Calculated properties

HSE06 hybrid DFT gives PbAg2SrCl6 (R-3, no. 148) (-0.75% [1-100] uniaxial strain) a calculated E_g (direct) of 4.885 eV, an E_strain of 0.093 meV per atom and a uniaxial stress σ (positive in tension) of -0.135 GPa.
HSE06 hybrid DFT predicts that SnHfO4 (Cmmm, no. 65) (+0.5% (001) biaxial strain) has a calculated E_g (direct) of 4.072 eV.
DSH+SOC gives Sc3Se2SF3 (R32, no. 155) a calculated E_g (direct) of 2.156 eV.
SCAN+rVV10 gives InGa3S6 (R3, no. 146) a calculated E_g (direct) of 1.150 eV.
HSE12 gives HgMg3Se2Te2 (P3m1, no. 156) a calculated E_g (direct) of 1.720 eV and a harmonic mean of the directional hole effective masses of 0.301 mₑ.
HSE06 hybrid DFT predicts that strontium hexafluoroplumbate(IV) (SrPbF6) (Fm-3m, no. 225) has a calculated E_g (direct) of 6.184 eV.
DD-RSH-CAM predicts that Zn4Cd3S6Se (R3m, no. 160) has a calculated E_g (direct) of 2.774 eV.
evGW@r2SCAN predicts that Al3GaIn2Sb6 (C222, no. 21) has a calculated E_g (direct) of 1.425 eV.
HSE06 hybrid DFT gives TlKRb2I4 (P2/m, no. 10) a calculated E_g (direct) of 4.318 eV.
HSE06 hybrid DFT gives NaRb2P (P63/mmc, no. 194) a calculated E_g (direct) of 0.829 eV.
DFT (PBEsol) gives silicon(IV) oxide (SiO2) (P21/c, no. 14) (-0.8% (001) biaxial strain) a calculated E_g (direct) of 5.621 eV. When unstrained SiO2 (P42/mnm) is measured, the optical gap is 8.75 eV (single crystal, 290 K, optical absorption threshold).
DFT-LDA predicts that In2AlGaSe4 (P1) (-1.6% biaxial strain in the (001) plane) has a calculated E_g (direct) of 0.856 eV.
HSE06 hybrid DFT predicts that GePtS3Se (C2/m) has a calculated E_g (direct) of 1.498 eV.
DD-PBE0 predicts that TlAlF4 (P4/mmm) has a calculated E_g (direct) of 7.231 eV.
HSE06 hybrid DFT predicts that CuAgRb2Te2 (P-6m2, no. 187) (with the lattice vectors of K2AgCuTe2) has a calculated E_g (direct) of 1.521 eV.
PBEsol0 predicts that TiLa2SrO6 (R-3, no. 148) has a calculated E_g (direct) of 5.681 eV.